Y2Cu(SO4)2(TeO3)2 (P-1): calculated and measured properties

Volume. Measurements give 13.27 Å³/atom (298 K, diffraction). Calculations give 13.01 Å³/atom with DFT (PBEsol), 13.36 Å³/atom with r2SCAN+U, 13.28 Å³/atom with r2SCAN meta-GGA and 13.82 Å³/atom with SevenNet-l3i5 (machine-learned potential).